Simulation summary

r2SCAN run on perovskite CaHfO3 finished: BTE-calculated LTC along the a axis at 300 K using r2SCAN = 4.47 W/(m·K), phonon thermal conductivity along b at 300 K from r²SCAN Boltzmann transport calculations = 5.04 W/(m·K), c-axis κ_lat at 300 K from first-principles Boltzmann transport (r²SCAN) = 5.24 W/(m·K), κ-weighted median phonon MFP (r2SCAN, BTE, 300 K) = 31.3 nm, isotopically pure average lattice thermal conductivity at 300 K (r2SCAN, BTE) = 4.95 W/(m·K), four-phonon contribution to the total scattering rate of heat-carrying phonons at 300 K (BTE, r2SCAN) = 10.0 %
r2SCAN run on AlTaO4 (Pbcn) finished: BTE-calculated LTC along the a axis at 300 K using r2SCAN = 14.09 W/(m·K), phonon thermal conductivity along b at 300 K from r²SCAN Boltzmann transport calculations = 6.89 W/(m·K), c-axis κ_lat at 300 K from first-principles Boltzmann transport (r²SCAN) = 12.61 W/(m·K), κ-weighted median phonon MFP (r2SCAN, BTE, 300 K) = 48.0 nm, isotopically pure average lattice thermal conductivity at 300 K (r2SCAN, BTE) = 11.24 W/(m·K), four-phonon contribution to the total scattering rate of heat-carrying phonons at 300 K (BTE, r2SCAN) = 5.0 %; vs lab value: AlTaO4 (C2/m): thermal conductivity 3.9 W/(m K) (polycrystal, 94.5% dense, 298 K, laser flash with DSC heat capacity)
r2SCAN run on GaSbO3 (P21/c) finished: BTE-calculated LTC along the a axis at 300 K using r2SCAN = 5.00 W/(m·K), phonon thermal conductivity along b at 300 K from r²SCAN Boltzmann transport calculations = 4.90 W/(m·K), c-axis κ_lat at 300 K from first-principles Boltzmann transport (r²SCAN) = 3.66 W/(m·K), κ-weighted median phonon MFP (r2SCAN, BTE, 300 K) = 37.4 nm, isotopically pure average lattice thermal conductivity at 300 K (r2SCAN, BTE) = 4.54 W/(m·K), four-phonon contribution to the total scattering rate of heat-carrying phonons at 300 K (BTE, r2SCAN) = 6.9 %
r2SCAN run on Mg2ZrO4 (P4122) finished: BTE-calculated LTC along the a axis at 300 K using r2SCAN = 10.52 W/(m·K), phonon thermal conductivity along b at 300 K from r²SCAN Boltzmann transport calculations = 10.52 W/(m·K), c-axis κ_lat at 300 K from first-principles Boltzmann transport (r²SCAN) = 11.51 W/(m·K), κ-weighted median phonon MFP (r2SCAN, BTE, 300 K) = 142.0 nm, isotopically pure average lattice thermal conductivity at 300 K (r2SCAN, BTE) = 10.98 W/(m·K), four-phonon contribution to the total scattering rate of heat-carrying phonons at 300 K (BTE, r2SCAN) = 2.7 %
r2SCAN run on Y2ScN3 (P-3m1) finished: BTE-calculated LTC along the a axis at 300 K using r2SCAN = 12.10 W/(m·K), phonon thermal conductivity along b at 300 K from r²SCAN Boltzmann transport calculations = 12.10 W/(m·K), c-axis κ_lat at 300 K from first-principles Boltzmann transport (r²SCAN) = 11.21 W/(m·K), κ-weighted median phonon MFP (r2SCAN, BTE, 300 K) = 19.7 nm, isotopically pure average lattice thermal conductivity at 300 K (r2SCAN, BTE) = 11.81 W/(m·K), four-phonon contribution to the total scattering rate of heat-carrying phonons at 300 K (BTE, r2SCAN) = 9.0 %
r2SCAN+rVV10 run on Ca2In2S5 (P-3m1) finished: BTE-calculated LTC along the a axis at 300 K using r2SCAN = 10.59 W/(m·K), phonon thermal conductivity along b at 300 K from r²SCAN Boltzmann transport calculations = 10.59 W/(m·K), c-axis κ_lat at 300 K from first-principles Boltzmann transport (r²SCAN) = 1.89 W/(m·K), κ-weighted median phonon MFP (r2SCAN, BTE, 300 K) = 39.4 nm, isotopically pure average lattice thermal conductivity at 300 K (r2SCAN, BTE) = 7.75 W/(m·K), four-phonon contribution to the total scattering rate of heat-carrying phonons at 300 K (BTE, r2SCAN) = 12.0 %
r2SCAN run on β-PbO2 (P42/mnm) (remark: without scattering by electrons) finished: BTE-calculated LTC along the a axis at 300 K using r2SCAN = 11.78 W/(m·K), phonon thermal conductivity along b at 300 K from r²SCAN Boltzmann transport calculations = 11.78 W/(m·K), c-axis κ_lat at 300 K from first-principles Boltzmann transport (r²SCAN) = 14.65 W/(m·K), isotopically pure average lattice thermal conductivity at 300 K (r2SCAN, BTE) = 12.76 W/(m·K), maximum directional lattice thermal conductivity at 300 K from the Boltzmann transport equation with r2SCAN = 14.65 W/(m·K)
r2SCAN run on stannite Cu2ZnGeS4 (I-42m) finished: BTE-calculated LTC along the a axis at 300 K using r2SCAN = 9.61 W/(m·K), phonon thermal conductivity along b at 300 K from r²SCAN Boltzmann transport calculations = 9.61 W/(m·K), c-axis κ_lat at 300 K from first-principles Boltzmann transport (r²SCAN) = 8.39 W/(m·K), κ-weighted median phonon MFP (r2SCAN, BTE, 300 K) = 168.4 nm, isotopically pure average lattice thermal conductivity at 300 K (r2SCAN, BTE) = 9.31 W/(m·K), four-phonon contribution to the total scattering rate of heat-carrying phonons at 300 K (BTE, r2SCAN) = 15.0 %
r2SCAN+rVV10 run on CuSnIrS4 (Imma) finished: BTE-calculated LTC along the a axis at 300 K using r2SCAN = 9.04 W/(m·K), phonon thermal conductivity along b at 300 K from r²SCAN Boltzmann transport calculations = 10.67 W/(m·K), c-axis κ_lat at 300 K from first-principles Boltzmann transport (r²SCAN) = 9.18 W/(m·K), κ-weighted median phonon MFP (r2SCAN, BTE, 300 K) = 110.4 nm, isotopically pure average lattice thermal conductivity at 300 K (r2SCAN, BTE) = 9.79 W/(m·K), four-phonon contribution to the total scattering rate of heat-carrying phonons at 300 K (BTE, r2SCAN) = 11.1 %
r2SCAN run on Cu2Al2SeS3 (C2) finished: BTE-calculated LTC along the a axis at 300 K using r2SCAN = 6.26 W/(m·K), phonon thermal conductivity along b at 300 K from r²SCAN Boltzmann transport calculations = 5.47 W/(m·K), c-axis κ_lat at 300 K from first-principles Boltzmann transport (r²SCAN) = 6.64 W/(m·K), κ-weighted median phonon MFP (r2SCAN, BTE, 300 K) = 197.8 nm, isotopically pure average lattice thermal conductivity at 300 K (r2SCAN, BTE) = 6.19 W/(m·K), four-phonon contribution to the total scattering rate of heat-carrying phonons at 300 K (BTE, r2SCAN) = 11.4 %
r2SCAN+rVV10 run on AlSe (P63/mmc) finished: BTE-calculated LTC along the a axis at 300 K using r2SCAN = 35.19 W/(m·K), phonon thermal conductivity along b at 300 K from r²SCAN Boltzmann transport calculations = 35.19 W/(m·K), c-axis κ_lat at 300 K from first-principles Boltzmann transport (r²SCAN) = 1.99 W/(m·K), κ-weighted median phonon MFP (r2SCAN, BTE, 300 K) = 100.0 nm, isotopically pure average lattice thermal conductivity at 300 K (r2SCAN, BTE) = 27.60 W/(m·K), four-phonon contribution to the total scattering rate of heat-carrying phonons at 300 K (BTE, r2SCAN) = 11.0 %
r2SCAN run on zircon ThGeO4 finished: BTE-calculated LTC along the a axis at 300 K using r2SCAN = 10.68 W/(m·K), phonon thermal conductivity along b at 300 K from r²SCAN Boltzmann transport calculations = 10.68 W/(m·K), c-axis κ_lat at 300 K from first-principles Boltzmann transport (r²SCAN) = 12.19 W/(m·K), κ-weighted median phonon MFP (r2SCAN, BTE, 300 K) = 56.6 nm, isotopically pure average lattice thermal conductivity at 300 K (r2SCAN, BTE) = 11.22 W/(m·K), four-phonon contribution to the total scattering rate of heat-carrying phonons at 300 K (BTE, r2SCAN) = 4.0 %
r2SCAN run on MgZn2S3 (Cmc21) finished: BTE-calculated LTC along the a axis at 300 K using r2SCAN = 14.48 W/(m·K), phonon thermal conductivity along b at 300 K from r²SCAN Boltzmann transport calculations = 15.49 W/(m·K), c-axis κ_lat at 300 K from first-principles Boltzmann transport (r²SCAN) = 16.80 W/(m·K), κ-weighted median phonon MFP (r2SCAN, BTE, 300 K) = 289.9 nm, isotopically pure average lattice thermal conductivity at 300 K (r2SCAN, BTE) = 16.05 W/(m·K), four-phonon contribution to the total scattering rate of heat-carrying phonons at 300 K (BTE, r2SCAN) = 10.0 %
r2SCAN run on Sr2CaO3 (Fddd) finished: BTE-calculated LTC along the a axis at 300 K using r2SCAN = 6.25 W/(m·K), phonon thermal conductivity along b at 300 K from r²SCAN Boltzmann transport calculations = 6.66 W/(m·K), c-axis κ_lat at 300 K from first-principles Boltzmann transport (r²SCAN) = 5.66 W/(m·K), κ-weighted median phonon MFP (r2SCAN, BTE, 300 K) = 78.6 nm, isotopically pure average lattice thermal conductivity at 300 K (r2SCAN, BTE) = 6.20 W/(m·K), four-phonon contribution to the total scattering rate of heat-carrying phonons at 300 K (BTE, r2SCAN) = 6.6 %
r2SCAN run on GdNbO4 (C2/c) (remark: without scattering by spins) finished: BTE-calculated LTC along the a axis at 300 K using r2SCAN = 4.90 W/(m·K), phonon thermal conductivity along b at 300 K from r²SCAN Boltzmann transport calculations = 3.85 W/(m·K), c-axis κ_lat at 300 K from first-principles Boltzmann transport (r²SCAN) = 4.95 W/(m·K), isotopically pure average lattice thermal conductivity at 300 K (r2SCAN, BTE) = 4.65 W/(m·K), maximum directional lattice thermal conductivity at 300 K from the Boltzmann transport equation with r2SCAN = 5.18 W/(m·K)
r2SCAN+rVV10 run on defect chalcopyrite CdIn2Te4 (I-4) finished: BTE-calculated LTC along the a axis at 300 K using r2SCAN = 2.59 W/(m·K), phonon thermal conductivity along b at 300 K from r²SCAN Boltzmann transport calculations = 2.59 W/(m·K), c-axis κ_lat at 300 K from first-principles Boltzmann transport (r²SCAN) = 2.83 W/(m·K), κ-weighted median phonon MFP (r2SCAN, BTE, 300 K) = 54.8 nm, isotopically pure average lattice thermal conductivity at 300 K (r2SCAN, BTE) = 2.70 W/(m·K), four-phonon contribution to the total scattering rate of heat-carrying phonons at 300 K (BTE, r2SCAN) = 13.1 %; vs lab value: thermal conductivity 1.2 W/(m K) (300 K)
r2SCAN run on AcN (P63mc) finished: BTE-calculated LTC along the a axis at 300 K using r2SCAN = 23.77 W/(m·K), phonon thermal conductivity along b at 300 K from r²SCAN Boltzmann transport calculations = 23.77 W/(m·K), c-axis κ_lat at 300 K from first-principles Boltzmann transport (r²SCAN) = 31.66 W/(m·K), κ-weighted median phonon MFP (r2SCAN, BTE, 300 K) = 62.0 nm, isotopically pure average lattice thermal conductivity at 300 K (r2SCAN, BTE) = 26.42 W/(m·K), four-phonon contribution to the total scattering rate of heat-carrying phonons at 300 K (BTE, r2SCAN) = 5.0 %
r2SCAN run on Ga2GeSe (I-42d) finished: BTE-calculated LTC along the a axis at 300 K using r2SCAN = 9.92 W/(m·K), phonon thermal conductivity along b at 300 K from r²SCAN Boltzmann transport calculations = 9.92 W/(m·K), c-axis κ_lat at 300 K from first-principles Boltzmann transport (r²SCAN) = 9.63 W/(m·K), κ-weighted median phonon MFP (r2SCAN, BTE, 300 K) = 87.1 nm, isotopically pure average lattice thermal conductivity at 300 K (r2SCAN, BTE) = 10.06 W/(m·K), four-phonon contribution to the total scattering rate of heat-carrying phonons at 300 K (BTE, r2SCAN) = 9.8 %
r2SCAN run on YCrO3 (Pnma) (remark: without scattering by spins) finished: BTE-calculated LTC along the a axis at 300 K using r2SCAN = 9.56 W/(m·K), phonon thermal conductivity along b at 300 K from r²SCAN Boltzmann transport calculations = 9.64 W/(m·K), c-axis κ_lat at 300 K from first-principles Boltzmann transport (r²SCAN) = 9.73 W/(m·K), isotopically pure average lattice thermal conductivity at 300 K (r2SCAN, BTE) = 9.67 W/(m·K), maximum directional lattice thermal conductivity at 300 K from the Boltzmann transport equation with r2SCAN = 9.73 W/(m·K)
r2SCAN run on CaPbTe2 (P4/mmm) finished: BTE-calculated LTC along the a axis at 300 K using r2SCAN = 2.22 W/(m·K), phonon thermal conductivity along b at 300 K from r²SCAN Boltzmann transport calculations = 2.22 W/(m·K), c-axis κ_lat at 300 K from first-principles Boltzmann transport (r²SCAN) = 2.40 W/(m·K), κ-weighted median phonon MFP (r2SCAN, BTE, 300 K) = 7.7 nm, isotopically pure average lattice thermal conductivity at 300 K (r2SCAN, BTE) = 2.30 W/(m·K), four-phonon contribution to the total scattering rate of heat-carrying phonons at 300 K (BTE, r2SCAN) = 20.0 %
r2SCAN run on BaZn2O3 (Immm) finished: BTE-calculated LTC along the a axis at 300 K using r2SCAN = 4.30 W/(m·K), phonon thermal conductivity along b at 300 K from r²SCAN Boltzmann transport calculations = 3.99 W/(m·K), c-axis κ_lat at 300 K from first-principles Boltzmann transport (r²SCAN) = 3.90 W/(m·K), κ-weighted median phonon MFP (r2SCAN, BTE, 300 K) = 18.9 nm, isotopically pure average lattice thermal conductivity at 300 K (r2SCAN, BTE) = 4.09 W/(m·K), four-phonon contribution to the total scattering rate of heat-carrying phonons at 300 K (BTE, r2SCAN) = 8.1 %
r2SCAN run on tetragonal AgGaS2 finished: BTE-calculated LTC along the a axis at 300 K using r2SCAN = 1.07 W/(m·K), phonon thermal conductivity along b at 300 K from r²SCAN Boltzmann transport calculations = 1.07 W/(m·K), c-axis κ_lat at 300 K from first-principles Boltzmann transport (r²SCAN) = 0.94 W/(m·K), κ-weighted median phonon MFP (r2SCAN, BTE, 300 K) = 11.9 nm, isotopically pure average lattice thermal conductivity at 300 K (r2SCAN, BTE) = 1.03 W/(m·K), four-phonon contribution to the total scattering rate of heat-carrying phonons at 300 K (BTE, r2SCAN) = 32.6 %; vs lab value: thermal conductivity 1.5 W/(m K) (in the basal plane, 300 K), thermal conductivity 1.4 W/(m K) (along c, 293 K)
r2SCAN+rVV10 run on Ba2ZnP2 (Ibam) finished: BTE-calculated LTC along the a axis at 300 K using r2SCAN = 2.20 W/(m·K), phonon thermal conductivity along b at 300 K from r²SCAN Boltzmann transport calculations = 1.73 W/(m·K), c-axis κ_lat at 300 K from first-principles Boltzmann transport (r²SCAN) = 2.64 W/(m·K), κ-weighted median phonon MFP (r2SCAN, BTE, 300 K) = 37.0 nm, isotopically pure average lattice thermal conductivity at 300 K (r2SCAN, BTE) = 2.20 W/(m·K), four-phonon contribution to the total scattering rate of heat-carrying phonons at 300 K (BTE, r2SCAN) = 5.6 %
r2SCAN+rVV10 run on K4ZnAs2 (R-3m) finished: BTE-calculated LTC along the a axis at 300 K using r2SCAN = 1.43 W/(m·K), phonon thermal conductivity along b at 300 K from r²SCAN Boltzmann transport calculations = 1.43 W/(m·K), c-axis κ_lat at 300 K from first-principles Boltzmann transport (r²SCAN) = 1.15 W/(m·K), κ-weighted median phonon MFP (r2SCAN, BTE, 300 K) = 13.4 nm, isotopically pure average lattice thermal conductivity at 300 K (r2SCAN, BTE) = 1.34 W/(m·K), four-phonon contribution to the total scattering rate of heat-carrying phonons at 300 K (BTE, r2SCAN) = 11.3 %